Formula & Symmetry & System & Functional & Remark & Result & experiment \\
\hline
Pd$_{8}$AgAu & P2/m, monoclinic & - & r2SCAN & - & DOS within ~0.2 eV of E$_{F}$ 1.645 states/eV per atom & - \\
TaPt$_{3}$Se$_{8}$ & C2/m, monoclinic & pressure: 8 GPa & rVV10 & - & cell volume per atom 20 Å^3/atom & - \\
Sr2MgAl3 & Cm & - & MACE-MPA-0 (machine-learned potential) & - & cell volume per atom 27 Å^3/atom & Sr2MgAl3 (P63/mmc): volume = 29.69 Å³/atom (293 K, diffraction) \\
In$_{6}$AsSb$_{5}$ & Pmm2, orthorhombic & - & r2SCAN & doubtful: two programs disagree under PBEsol & crystallographic density D$_{x}$ 5.570 g/cm³ & - \\
MgY2 & I4/mmm & on the lattice of MgLa2 & HSE06 & - & bulk modulus 25 GPa & - \\
Sc$_{3}$CuPd & P2/m, monoclinic & - & r2SCAN & - & E$_{f}$ -0.4 eV/atom & - \\
Cu$_{2}$GeSn$_{3}$O$_{6}$ & Cm, monoclinic & - & r2SCAN & doubtful: the gap is so narrow that the bands may be inverted & electron band mass 0.25 m0 & - \\
Ru$_{3}$CoAgAl$_{4}$ & Fmm2, orthorhombic & biaxially strained by +1.2% in the (001) plane & r2SCAN & doubtful: the average over energy may be far from the value at the Fermi level itself, and can even change the other way & DOS within ~0.2 eV of E$_{F}$ 0.355 states/eV per atom & - \\
Mn$_{2}$NiIn$_{3}$ & P4/mmm, tetragonal & biaxially strained by +1% in the (110) plane & PBEsol & - & magnetization M 1.0 μB per atom & - \\
In12C2P3N & P1 & - & HSE06 & - & theoretical energy gap 0.0 eV & - \\
Pd4NiCoSn2 & Pmmm & - & r2SCAN & - & E$_{f}$ -0.3 eV/atom & - \\
CaGa$_{2}$Te$_{4}$ & P$\bar{4}$2m, tetragonal & - & r2SCAN & - & crystallographic density D$_{x}$ 4.429 g/cm³; average nearest-neighbour interatomic distance 2.707 Å; cell length a 5.986 Å; unit-cell parameter c 7.220 Å; average nearest-neighbor distance at the 4-coordinate Ca site 3.049 Å & - \\
In$_{6}$WO$_{12}$ & R$\bar{3}$, rhombohedral & [1$\bar{1}$00], [0001] shear strain component = +1.8% & PBE0@PBE & - & theoretical energy gap 4.3 eV & - \\
Sc$_{2}$MoO$_{6}$ & I$\bar{4}$2m, tetragonal & - & WC & - & cell volume per atom 12 Å^3/atom & - \\
Hf2Ir3Ni3 & Pmmm & +0.75% biaxial strain in the (010) plane & PBEsol & - & theoretical energy gap 0.0 eV & - \\
strontium bromide (SrBr$_{2}$) & P6$_{3}$/mmc, hexagonal & - & vdW-DF3-opt2 & - & E$_{f}$ -2.3 eV/atom & SrBr2 (P4/n): formation enthalpy = -717.97 kJ/mol (298 K) \\